Computed values

(110)-oriented TiCrN2 surface (#123), 6.2-Å-thick slab by DFT (r2SCAN) => magnetic moment per atom 0.75 μB/atom
MgP2SnS6 (#5), nanosheet, 2-layer slab by r2SCAN+rVV10 => calculated electronic band gap 1.98 eV
MgSc2S4 (I41/amd), In substituting for Sc, 1 in 8 by DFT (r2SCAN) => calculated maximum bandgap in the neighbourhood of the Fermi energy 2.022 eV, calculated highest occupied to lowest unoccupied eigenvalue gap 2.022 eV; vs measured: undoped MgSc2S4 (Fd-3m): band gap = 3.0 eV (powder, 300 K, optical)
KLaTi2O6 (#38), phosphorus dopant on an oxygen site (site 1 of 3), 8.33% P substitution by DFT (PBE) => length of lattice vector a 8.154 angstrom, lattice parameter b 5.892 angstrom, lattice parameter c 5.892 angstrom, average nearest-neighbor distance at the 2-coordinate dopant site 2.516 angstrom, change in cell volume per atom 13.72 %
Cu3CdAl8 (Cmmm), Ag substituting for Cu (site 2 of 2), 1 in 6 by DFT (PBE) (remark: doubtful: it includes the strain energy of another functional's geometry) => substitutional energy 0.55 eV
SnSi2C3 (Imm2), sheet, 2 layers by rev-vdW-DF2 => density of states within about 0.2 eV of the Fermi energy 0.235 states/eV per atom
(100)-oriented In2GaNAs2 surface (#44), 5.9-Å-thick slab by DFT (r2SCAN) (remark: doubtful: it includes the strain energy of another functional's geometry) => E_surf 0.54 J m-2
(11-20)-oriented CuPt-ordered InAlP2 surface (#160), 12.1-Å-thick slab by rVV10 => electron affinity 4.21 eV
NbS2 (#166), nanosheet, 2-layer slab by PBE+D3(BJ) => density of states within about 0.2 eV of the Fermi energy 0.582 states/eV per atom
AlInGa2P3As (#6) by PET-OMat-S (machine-learned potential) => B_0 68 GPa
(11-20)-oriented MgGeN2 surface (#156), 8.0-Å-thick slab by PBEsol+D3 => E_surf 1.55 J m-2
Ag2CuAl2 (Immm), (010) surface, 7.8 Å film by DFT (PBE) => E_surf 1.06 J m-2
(11-20)-oriented Li2NbBiO6 surface (#148), 10.4-Å-thick slab by DFT (PBEsol) => electron affinity 6.26 eV
SrHg (#166) by DFT (PBEsol) => density of states within about 0.4 eV of the Fermi energy 0.648 states/eV per atom, direction-averaged ω_p 5.158 eV, unscreened plasma energy in the basal plane 5.168 eV, c-axis Drude plasma frequency 5.138 eV, direction-averaged resistivity scaling figure of merit (ρ_0λ) 14.73 10⁻¹⁶ Ω m², (ρλ)_ab 14.75 10⁻¹⁶ Ω m²
WMo5 (#123), neutral interstitial carbon atom, 24-atom supercell by DFT (PBEsol) => density of states within about 0.4 eV of the Fermi energy 0.647 states/eV per atom
(010)-oriented NaLiGa8 surface (#12), 6.3-Å-thick slab by AM05 (remark: doubtful) => density of states within about 0.2 eV of the Fermi energy 0.370 states/eV per atom
HgZnSSe (#160) by HSE06@PBE => calculated electronic band gap 1.21 eV
(10-10)-oriented wurtzite GaP surface (#186), 13.3-Å-thick slab by PBE+D3(BJ) (remark: doubtful: it includes the strain energy of another functional's geometry) => E_surf 0.95 J m-2; vs measured: GaP (zinc-blende, F-43m): surface energy = 1.9 J/m² ((110) face)
B2 TiRu, zirconium dopant on a titanium site, site fraction 1/16 by DFT (PBE) (remark: doubtful) => substitutional energy 0.55 eV
PdSeS (#29) by SCAN (remark: doubtful: it includes the strain energy of another functional's geometry) => formation energy per atom -0.33 eV/atom
(100)-oriented Sr2HfTiO6 surface (#87), 5.6-Å-thick slab by DFT (PBEsol) => electron affinity 1.76 eV
NaLiNb2O6 (#146), neutral lithium vacancy, vs. pure elements, 40 atoms/cell by SevenNet-l3i5 (machine-learned potential) => energy of formation 4.51 eV
RhCoNi3 (#44) by DFT (PBE) (remark: doubtful: it includes the strain energy of another functional's geometry) => enthalpy of mixing ΔH_mix from the Immm end members RhCo4 and RhNi4 -8.255 meV per atom
Sb2SSeTe (#160), nanosheet, 1-layer slab by PBE+D3 (remark: doubtful) => electron affinity 5.03 eV
(010)-oriented RuNbO4 surface (#65), 9.9-Å-thick slab by DFT (PBE) => calculated electronic band gap 0.00 eV
B2S2Te (P-3m1) by PBE+D3(BJ) => density of states within about 0.2 eV of the Fermi energy 0.284 states/eV per atom
Al3GaN4 (#156) by DFT (PBEsol) => density 4.013 g/cm³, mean nearest-neighbour distance 1.903 angstrom, length of lattice vector a 3.130 angstrom, lattice parameter c 10.08 angstrom, average nearest-neighbor distance around Al (CN = 4) 1.899 angstrom, average nearest-neighbor distance around Ga (CN = 4) 1.934 angstrom
Ti2Pd3Si2 (#160) by DFT (PBEsol) => length of lattice vector a 4.184 angstrom, lattice parameter c 21.32 angstrom
(110)-oriented chalcopyrite ZnSnAs2 surface, 4.1-Å-thick slab by hybrid DFT (HSE06) => ionization potential (IP) 5.50 eV
TeSe (#5), neutral interstitial hydrogen atom, Se-rich limit, 36-atom supercell by DFT (r2SCAN) (remark: doubtful: it includes the strain energy of another functional's geometry) => energy of formation 0.95 eV
Cr3Si (Pm-3n) by DFT (PBEsol) => cell volume per atom 11.1 Å3/atom; vs measured: volume = 11.81 Å³/atom (diffraction)
GaAlNAs (#156), neutral gallium vacancy, vs. pure elements, 36 atoms/cell by DFT (LDA) (remark: doubtful: it includes the strain energy of another functional's geometry) => energy of formation -0.15 eV